At the DFT (r2SCAN) level, Ba3ScTi2O9 in P-3m1 shows a calculated E$_g$ of 0.00 eV.
According to DD-r2SCANH, monoclinic Ca$_3$Y$_3$P$_3$Te$_2$S in #8 has a calculated E$_g$ of 1.49 eV.
According to DFT (PBEsol), a (001) slab of Ag$_4$Cu$_5$ (about 12 Å thick ({531} on the underlying cubic axes), with Pt for the outermost Ag) has a calculated E$_g$ of 0.00 eV.
At the HISS level, a (100) slab of Ru$_2$Co$_3$ (about 11 Å thick ({211} on the underlying cubic axes), with Ag for the outermost Ru) shows a calculated E$_g$ of 0.00 eV.
At the hybrid DFT (HSE06) level, the (001) orthorhombic Sc$_3$Se$_2$S surface in #71 (5.7 Å film) shows a calculated E$_g$ of 0.00 eV.
In the lab, PtO2 (P-3m1) shows a band gap of 1.8 eV (nanostructure, quoted from Jin et al.). According to mTASK, the (100) CaCl2-type platinum dioxide surface (13.4 Å film) has a calculated E$_g$ of 0.00 eV.
Measurements on bulk CoGe (P213) find a band gap of 0 eV (metallic, no gap). According to HISS, the (001) orthorhombic cobalt monogermanide surface in #62 (9.1 Å film) has a calculated E$_g$ of 0.00 eV.
According to hybrid DFT (HSE06), the (100) tetragonal Ta$_3$Mo$_5$ surface in #107 (11.2 Å film) has a calculated E$_g$ of 0.00 eV.